Computed values

| Crystal | Symmetry | Case | Method | Remark | Result | experimental value |
|---|---|---|---|---|---|---|
| orthorhombic Nb8C5N | Cmmm | -1.5% biaxial strain parallel to (010) | LDA | - | unit-cell edge length a 6.109 Å; b-axis lattice constant 8.850 Å; lattice parameter c 6.114 Å; D_calc 8.212 g/cm³; mean nearest-neighbor separation 2.128 Å; shortest N–neighbor distance in the first coordination shell 2.099 Å | - |
| high quartz (SiO2) | - | +1.5% [1-100] uniaxial strain | PET-OMat-S (machine-learned potential) | - | strain energy Es 1.272 meV/atom; uniaxial stress (+ tensile, − compressive) 1.943 GPa | - |
| tetragonal SnTaPb2O6 | P4/mmm | - | PBE | - | density of states within about 0.2 eV of the Fermi energy 0.289 states/eV per atom | - |
| hexagonal Zn2MgO3 | P6_3mc | - | PBEsol | - | enthalpy of formation -1.86 eV atom⁻¹ | - |
| trigonal Ga4SbAs3 | P3m1 | - | RPBE+D3 | - | volume per atom 25.0 Å³/atom | - |
| monoclinic Al5Ga3N3As5 | Cm | - | PET-OMat-S (machine-learned potential) | - | enthalpy of formation -0.37 eV atom⁻¹ | - |
| NaCl-type MgTe | - | -2% [111] uniaxial strain | PET-OMAD-S+D3(BJ) (machine-learned potential) | - | volume per atom 24.3 Å³/atom | unstrained MgTe (P63mc): volume 33.00 Å³/atom (diffraction) |
| bcc Nb | - | at 3 gigapascals | GFN1-xTB (tight binding) | - | volume per atom 18.6 Å³/atom | Nb (Im-3m) at ambient pressure: volume 18.07 Å³/atom (diffraction) |
| hexagonal SiSbAsO7 | P6_3 | at 5 gigapascals | SevenNet-l3i5 (machine-learned potential) | - | volume per atom 13.4 Å³/atom | - |
| tetragonal NaOH | P4/nmm | - | PBE+D4 | - | volume per atom 11.1 Å³/atom | NaOH (P21/m): volume 10.98 Å³/atom (diffraction) |
| zincblende HgTe | - | - | PBEsol | without LO-TO splitting | ω_max(Γ) 109 1/cm | HgTe (zinc blende, F-43m): highest zone-centre phonon 116 cm⁻¹ (film, 1.5 K, resonant Raman scattering) |
| orthorhombic Co7Fe | Cmm2 | -1% [010] uniaxial strain | PBE | - | unit-cell edge length a 5.000 Å; b-axis lattice constant 8.049 Å; lattice parameter c 4.323 Å; D_calc 8.941 g/cm³; mean nearest-neighbor separation 2.459 Å; shortest Co–neighbor distance in the first coordination shell 2.449 Å | - |
| YCuOS | Pmm2 | +1.6% biaxial strain in the (001) plane | r2SCAN | - | volume per atom 17.3 Å³/atom | - |
| trigonal Bi2Sb4Te9 | P-3m1 | -4.5% biaxial strain parallel to (0001) | PBE+D3(BJ) | - | volume per atom 30.5 Å³/atom | - |
| hexagonal Al6TiTa | P-6m2 | - | optB88-vdW | - | calculated band gap 0.00 eV | - |
| orthorhombic CuCd | Amm2 | - | PBE | - | volume per atom 18.0 Å³/atom | - |